DFT results

formula  symmetry  functional  volume per atom [A^3/atom]  observed
orthorhombic TiHfSi₂  No. 26  DFT-PBE  16.2  -
cubic zinc sulfide  -  DFT-r2SCAN  19.6  volume = 19.84 Å³/atom (diffraction)
Cd5Hg3S7Se  R3m  DFT-PBE  26.9  -
orthorhombic Zn₃EuCaGe₆  No. 63  PBE+U  20.5  -